Calculations on tetragonal Cd3Hg2Se5 [I-4m2] (-1% strain applied along the [100] axis) with DFT (r2SCAN) yield a lattice constant c of 30.93 Å, a density of 6.479 g/cm³, a mean distance to the nearest neighbour of 2.659 Å, a shortest distance from Hg to its first shell of neighbours of 2.672 Å, a longest distance from Hg to its first shell of neighbours of 2.675 Å and a mean transverse strain of 0.363 %.
Calculations on rhombohedral IrNi2Ag [R-3m] with DFT (r2SCAN) (remark: doubtful) yield a lattice constant c of 25.45 Å.
In the lab, unstrained TlPF6 (cubic, Fm-3m) shows a density of 4.6 g/cm³. Calculations on rhombohedral TlPF6 (thallium(I) hexafluorophosphate) [R-3m] (+1.6% isotropic strain within the (0001) plane) with DFT (r2SCAN) yield a lattice constant c of 7.352 Å, a density of 4.805 g/cm³, a mean distance to the nearest neighbour of 1.797 Å and a strain normal to the (0001) plane of -0.705 %.
Calculations on BaMnGa2Ge [P4/mmm] (+1.2% biaxial strain in the (100) plane) with DFT (r2SCAN) yield a lattice constant c of 4.693 Å, a density of 6.314 g/cm³, a mean distance to the nearest neighbour of 2.557 Å, a shortest distance from Ba to its first shell of neighbours of 3.330 Å, a longest distance from Ba to its first shell of neighbours of 3.366 Å and a strain normal to the (100) plane of -0.230 %.
With DFT (PBEsol), we obtain for tetragonal CaNiGa6 [P4/mmm] (remark: doubtful) a lattice constant c of 8.048 Å.
With DFT (r2SCAN), we obtain for VPd2Au [P4/mmm] (-1.5% uniaxial strain along [100]) a lattice constant c of 7.964 Å, a density of 12.77 g/cm³, a mean distance to the nearest neighbour of 2.664 Å, a shortest distance from Au to its first shell of neighbours of 2.721 Å, a longest distance from Au to its first shell of neighbours of 2.921 Å and a mean transverse strain of 0.472 %.
In the lab, unstrained V2AlC (MAX phase, P63/mmc) shows a = 2.91, c = 13.1 Å (single crystal) and a density of 4.87 g/cm³ (single crystal, theoretical density from lattice constants). Calculations on V2AlC MAX phase [P63/mmc] (-1% uniaxial strain along [11-20]) with DFT (r2SCAN) yield a lattice constant c of 13.15 Å, a density of 4.974 g/cm³, a mean distance to the nearest neighbour of 2.183 Å, a shortest distance from C to its first shell of neighbours of 2.003 Å, a longest distance from C to its first shell of neighbours of 2.012 Å and a mean transverse strain of 0.215 %.
With DFT (r2SCAN), we obtain for monoclinic NaLi3B2F10 [C2/m] (remark: doubtful: two programs disagree under PBEsol) a lattice constant c of 5.462 Å.
With DFT (r2SCAN), we obtain for rhombohedral Lu2OSeF2 [R-3m] (+1% isotropic strain within the (11-20) plane) a lattice constant c of 42.17 Å, a density of 8.960 g/cm³, a mean distance to the nearest neighbour of 2.341 Å, a shortest distance from F to its first shell of neighbours of 2.216 Å, a longest distance from F to its first shell of neighbours of 2.519 Å and a strain normal to the (11-20) plane of -0.849 %.
Calculations on Na2SiSeO6 [R3] (+1.5% biaxial strain in the (11-20) plane) with DFT (r2SCAN) yield a lattice constant c of 16.06 Å, a density of 3.846 g/cm³, a mean distance to the nearest neighbour of 1.885 Å, a shortest distance from Si to its first shell of neighbours of 1.777 Å, a longest distance from Si to its first shell of neighbours of 1.820 Å and a strain normal to the (11-20) plane of -0.690 %.
When unstrained Ti2Ag (MoSi2 type (C11b), I4/mmm) is measured, c = 11.82 Å. Calculations on tetragonal Ti2Ag [I4/mmm] (-1% strain applied along the [100] axis) with DFT (r2SCAN) yield a lattice constant c of 11.96 Å, a density of 6.618 g/cm³, a mean distance to the nearest neighbour of 2.831 Å, a shortest distance from Ti to its first shell of neighbours of 2.790 Å, a longest distance from Ti to its first shell of neighbours of 2.933 Å and a mean transverse strain of 0.349 %.
With DFT (r2SCAN), we obtain for tetragonal CoPdCu2N [P4/mmm] (-4.5% isotropic strain within the (001) plane) (remark: doubtful) a lattice constant c of 3.858 Å, a density of 9.446 g/cm³ and a longest distance from N to its first shell of neighbours of 1.929 Å.
Calculations on tetragonal CaMnRhP2 [I-4m2] (-0.5% strain applied along the [100] axis) with DFT (r2SCAN) yield a lattice constant c of 9.888 Å, a density of 5.605 g/cm³, a mean distance to the nearest neighbour of 2.439 Å, a shortest distance from Mn to its first shell of neighbours of 2.276 Å, a longest distance from Mn to its first shell of neighbours of 2.285 Å and a mean transverse strain of 0.169 %.
Calculations on tetragonal Mn2CoZn [P4mm] (+0.75% isotropic strain within the (100) plane) with DFT (r2SCAN) yield a lattice constant c of 6.064 Å, a density of 7.175 g/cm³, a mean distance to the nearest neighbour of 2.532 Å, a shortest distance from Co to its first shell of neighbours of 2.462 Å, a longest distance from Co to its first shell of neighbours of 3.040 Å and a strain normal to the (100) plane of -0.820 %.
Calculations on tetragonal RhPd5 [P4/mmm] (-1% isotropic strain within the (100) plane) with DFT (r2SCAN) yield a lattice constant c of 11.53 Å, a density of 12.04 g/cm³, a mean distance to the nearest neighbour of 2.708 Å, a shortest distance from Pd to its first shell of neighbours of 2.690 Å, a longest distance from Pd to its first shell of neighbours of 2.786 Å and a strain normal to the (100) plane of 1.152 %.
Calculations on monoclinic Tl2ZrCl4IBr [Cm] with DFT (r2SCAN) (remark: doubtful: two programs disagree under PBEsol) yield a lattice constant c of 7.340 Å.
With DFT (PBEsol), we obtain for rhombohedral HgSnF6 [R-3] a lattice constant c of 15.01 Å, a density of 5.698 g/cm³ and a mean distance to the nearest neighbour of 2.024 Å.
Calculations on tetragonal Ir2CuZn [P4mm] (-0.75% strain applied along the [100] axis) with DFT (r2SCAN) yield a lattice constant c of 7.312 Å, a density of 15.89 g/cm³, a mean distance to the nearest neighbour of 2.621 Å, a shortest distance from Cu to its first shell of neighbours of 2.590 Å, a longest distance from Cu to its first shell of neighbours of 2.718 Å and a mean transverse strain of 0.314 %.
Calculations on hexagonal Cd2TaAlB8 [P6/mmm] with DFT (r2SCAN) (remark: doubtful) yield a lattice constant c of 15.03 Å and a mean distance from the Cd site to its 12 nearest neighbours of 2.789 Å.
With DFT (r2SCAN), we obtain for tetragonal Cs2CaCl2I2 [I4/mmm] (+1.5% strain applied along the [100] axis) a lattice constant c of 19.12 Å, a density of 3.603 g/cm³, a mean distance to the nearest neighbour of 3.134 Å, a shortest distance from Cs to its first shell of neighbours of 3.717 Å, a longest distance from Cs to its first shell of neighbours of 3.946 Å and a mean transverse strain of -0.324 %.
In the lab, unstrained AgC2N3 (P3121) shows a = 3.599, c = 22.859 Å (single crystal, 293 K, single-crystal X-ray diffraction). Calculations on trigonal silver dicyanamide (AgC2N3) (+1% strain applied along the [1-100] axis) with DFT (r2SCAN) yield a lattice constant c of 23.80 Å, a density of 3.354 g/cm³, a mean distance to the nearest neighbour of 1.334 Å, a shortest distance from N to its first shell of neighbours of 1.167 Å, a longest distance from N to its first shell of neighbours of 1.283 Å and a mean transverse strain of -0.333 %.
Calculations on monoclinic Zn2TeSe [Cm] (+2.4% isotropic strain within the (001) plane) with DFT (PBEsol) (remark: doubtful) yield a lattice constant c of 10.72 Å and a longest distance from Se to its first shell of neighbours of 2.651 Å.
With DFT (r2SCAN), we obtain for rhombohedral Na2LaO6I [R-3] (+1% isotropic strain within the (11-20) plane) a lattice constant c of 14.24 Å, a density of 4.835 g/cm³, a mean distance to the nearest neighbour of 2.034 Å, a shortest distance from La to its first shell of neighbours of 2.386 Å, a longest distance from La to its first shell of neighbours of 2.410 Å and a strain normal to the (11-20) plane of -0.733 %.
Calculations on tetragonal Ti2Bi [I4/mmm] (+1% isotropic strain within the (100) plane) with DFT (r2SCAN) yield a lattice constant c of 14.41 Å, a density of 8.201 g/cm³, a mean distance to the nearest neighbour of 2.927 Å, a shortest distance from Bi to its first shell of neighbours of 2.927 Å, a longest distance from Bi to its first shell of neighbours of 2.980 Å and a strain normal to the (100) plane of -1.435 %.
In experiments on unstrained SiO2 (amorphous, fused quartz glass), the density is 2.2 g/cm³ (293 K). In experiments on unstrained SiO2 (β-cristobalite, I-42d), a = 5.07, c = 7.17 Å. With DFT (r2SCAN), we obtain for β-cristobalite silicon dioxide [I-42d] (+4.5% isotropic strain within the (100) plane) a lattice constant c of 7.654 Å, a density of 1.986 g/cm³, a mean distance to the nearest neighbour of 1.614 Å, a shortest distance from Si to its first shell of neighbours of 1.612 Å and a longest distance from Si to its first shell of neighbours of 1.619 Å.
Calculations on tetragonal Mg4CuGa [I422] (-3% isotropic strain within the (100) plane) with DFT (r2SCAN) yield a lattice constant c of 5.018 Å, a density of 3.453 g/cm³, a mean distance to the nearest neighbour of 2.691 Å, a shortest distance from Cu to its first shell of neighbours of 2.509 Å, a longest distance from Cu to its first shell of neighbours of 2.817 Å and a strain normal to the (100) plane of 4.050 %.
With DFT (PBEsol), we obtain for tetragonal B2PAs [I-42d] (-0.8% isotropic strain within the (100) plane) a lattice constant c of 9.210 Å, a density of 4.271 g/cm³, a mean distance to the nearest neighbour of 1.979 Å, a shortest distance from As to its first shell of neighbours of 2.058 Å, a longest distance from As to its first shell of neighbours of 2.059 Å and a strain normal to the (100) plane of 0.398 %.
With DFT (PBEsol), we obtain for IrCo2Si3 [P4/mmm] (remark: doubtful) a lattice constant c of 8.630 Å.
With DFT (r2SCAN), we obtain for hexagonal CuIn [P63/mmc] (+3% strain applied along the [1-100] axis) (remark: doubtful: the k-mesh, or the interpolation on it, may be too coarse) a lattice constant c of 4.904 Å and a shortest distance from Cu to its first shell of neighbours of 2.452 Å.
With DFT (r2SCAN), we obtain for rhombohedral Hg4ZnSe2Te3 [R3m] (-3% isotropic strain within the (11-20) plane) a lattice constant c of 53.36 Å, a density of 7.601 g/cm³, a mean distance to the nearest neighbour of 2.674 Å, a shortest distance from Hg to its first shell of neighbours of 2.631 Å, a longest distance from Hg to its first shell of neighbours of 2.787 Å and a strain normal to the (11-20) plane of 3.210 %.
With DFT (r2SCAN), we obtain for Ta2TiVSi4 [Pmm2] (remark: doubtful) a lattice constant c of 4.849 Å.
With hybrid DFT (HSE06), we obtain for trigonal CsKSbH [P3m1] (remark: doubtful: two programs disagree under PBEsol) a lattice constant c of 5.054 Å.